Ba2FeSbS5 (Pnma): theory against experiment

Band gap
- expt.: 0.95 eV (orthorhombic Pnma, powder, UV-vis-NIR absorption)
- calculated, r2SCAN+rVV10: 1.33 eV
- calculated, HSE06: 2.26 eV

Volume
- expt.: 26.59 Å³/atom (293 K, diffraction)
- calculated, r2SCAN+rVV10: 26.48 Å³/atom